DFT results

YAlO3 (space group R-3c), +2.25% biaxial strain in the (0001) plane, other dimensions held
functional: DFT (r2SCAN)
remark: without LO-TO splitting
highest phonon wavenumber at q = 0 (without LO–TO splitting): 730 cm⁻¹

Cs2Zn3N2O (space group P6/mmm)
functional: SevenNet-l3i5 (machine-learned potential)
remark: without LO-TO splitting
highest phonon wavenumber at q = 0 (without LO–TO splitting): 759 cm⁻¹

AgCuCl2 (space group P3m1), +2.4% biaxial strain in the (0001) plane
functional: RPBE
remark: without LO-TO splitting
highest phonon wavenumber at q = 0 (without LO–TO splitting): 203 cm⁻¹

CoMg2 (space group P-3m1)
functional: PET-OMat-S (machine-learned potential)
remark: without LO-TO splitting
highest phonon wavenumber at q = 0 (without LO–TO splitting): 260 cm⁻¹

CrMnP (space group P4/nmm)
functional: PET-OMat-S (machine-learned potential)
remark: without LO-TO splitting
highest phonon wavenumber at q = 0 (without LO–TO splitting): 434 cm⁻¹

ordered Cd0.5Zn0.5S (space group P3m1)
functional: DFT (PBEsol)
remark: without LO-TO splitting
highest phonon wavenumber at q = 0 (without LO–TO splitting): 325 cm⁻¹

ordered Sn0.5Ge0.5O2 (space group Cmmm), at 7.5 GPa
functional: r2SCAN+rVV10
remark: without LO-TO splitting
highest phonon wavenumber at q = 0 (without LO–TO splitting): 871 cm⁻¹

ErTiC4 (space group Pmmm)
functional: PET-OMat-S (machine-learned potential)
remark: without LO-TO splitting
highest phonon wavenumber at q = 0 (without LO–TO splitting): 1023 cm⁻¹

rock-salt TiC
functional: DFT (r2SCAN)
remark: without LO-TO splitting
highest phonon wavenumber at q = 0 (without LO–TO splitting): 510 cm⁻¹

MgSiN2 (space group R3m), +1.5% biaxial strain in the (0001) plane
functional: DFT (PBE)
remark: without LO-TO splitting
highest phonon wavenumber at q = 0 (without LO–TO splitting): 1015 cm⁻¹
measured: unstrained MgSiN2 (wurtzite-derived orthorhombic, Pna21): highest zone-centre phonon 1026 cm⁻¹ (powder, Raman)

Mg4SeTe3 (space group P3m1), -0.5% biaxial strain in the (0001) plane
functional: DFT (PBE)
remark: without LO-TO splitting
highest phonon wavenumber at q = 0 (without LO–TO splitting): 296 cm⁻¹

PNbS4 (space group I-4), +1% biaxial strain in the (001) plane
functional: DFT (PBE)
remark: without LO-TO splitting
highest phonon wavenumber at q = 0 (without LO–TO splitting): 414 cm⁻¹

AuScCl4 (space group C2/m)
functional: PET-MAD-S 1.6+D3(BJ) (machine-learned potential)
remark: without LO-TO splitting
highest phonon wavenumber at q = 0 (without LO–TO splitting): 322 cm⁻¹

CoRhAl6 (space group P-6m2)
functional: PET-OMat-S (machine-learned potential)
remark: without LO-TO splitting
highest phonon wavenumber at q = 0 (without LO–TO splitting): 395 cm⁻¹

PtCu3Al8 (space group C222)
functional: EAM (force field)
remark: without LO-TO splitting
highest phonon wavenumber at q = 0 (without LO–TO splitting): 295 cm⁻¹

KCdSb (space group P4/nmm), -2% biaxial strain in the (001) plane
functional: DFT-LDA
remark: without LO-TO splitting
highest phonon wavenumber at q = 0 (without LO–TO splitting): 161 cm⁻¹

MoSSe, 2D form, +2% biaxial strain in its plane
functional: Stillinger-Weber (force field)
remark: without LO-TO splitting
highest phonon wavenumber at q = 0 (without LO–TO splitting): 489 cm⁻¹

L10 FePt (space group P4/mmm)
functional: SevenNet-l3i5 (machine-learned potential)
remark: without LO-TO splitting
highest phonon wavenumber at q = 0 (without LO–TO splitting): 213 cm⁻¹

EuYbMg4Bi4 (space group C2/m)
functional: SevenNet-0 (machine-learned potential)
remark: without LO-TO splitting
highest phonon wavenumber at q = 0 (without LO–TO splitting): 217 cm⁻¹

sulvanite-type Cu3TaTe4
functional: DFT (PBE)
remark: without LO-TO splitting
highest phonon wavenumber at q = 0 (without LO–TO splitting): 218 cm⁻¹

ordered SnGe0.5Si0.5O3 (space group R3)
functional: MACE-MPA-0 (machine-learned potential)
remark: without LO-TO splitting
highest phonon wavenumber at q = 0 (without LO–TO splitting): 688 cm⁻¹

Ag3AsSe4 (space group I-42m)
functional: PET-OMat-S (machine-learned potential)
remark: without LO-TO splitting
highest phonon wavenumber at q = 0 (without LO–TO splitting): 228 cm⁻¹

Hg3STe2 (space group P3m1), +1.5% uniaxial strain along [0001], other dimensions held
functional: PET-OMAD-S (machine-learned potential)
remark: without LO-TO splitting
highest phonon wavenumber at q = 0 (without LO–TO splitting): 232 cm⁻¹

LuInGa2O6 (space group P-3m1)
functional: DFT (PBEsol)
remark: without LO-TO splitting
highest phonon wavenumber at q = 0 (without LO–TO splitting): 681 cm⁻¹

B2 CoAl, +1.5% uniaxial strain along [111]
functional: DFT (PBEsol)
remark: without LO-TO splitting
highest phonon wavenumber at q = 0 (without LO–TO splitting): 344 cm⁻¹

Ge4C (space group C2/m)
functional: GFN1-xTB (tight binding)
remark: without LO-TO splitting
highest phonon wavenumber at q = 0 (without LO–TO splitting): 508 cm⁻¹

Sr2HfRuO6 (space group C2/m)
functional: MACE-MPA-0 (machine-learned potential)
remark: without LO-TO splitting
highest phonon wavenumber at q = 0 (without LO–TO splitting): 727 cm⁻¹

NaCu2Br3 (space group Cmcm)
functional: AM05
remark: without LO-TO splitting
highest phonon wavenumber at q = 0 (without LO–TO splitting): 217 cm⁻¹

rorisite (CaFCl), +3.6% biaxial strain in the (100) plane, other dimensions held
functional: DFT (PBE)
remark: without LO-TO splitting
highest phonon wavenumber at q = 0 (without LO–TO splitting): 316 cm⁻¹

ScPO4 (space group I-4)
functional: SevenNet-l3i5 (machine-learned potential)
remark: without LO-TO splitting
highest phonon wavenumber at q = 0 (without LO–TO splitting): 1050 cm⁻¹

HfGe (space group Fm-3m)
functional: TPSS
remark: without LO-TO splitting
highest phonon wavenumber at q = 0 (without LO–TO splitting): 230 cm⁻¹

Hg2ZnSTe2 (space group Imm2)
functional: SevenNet-0 (machine-learned potential)
remark: without LO-TO splitting
highest phonon wavenumber at q = 0 (without LO–TO splitting): 215 cm⁻¹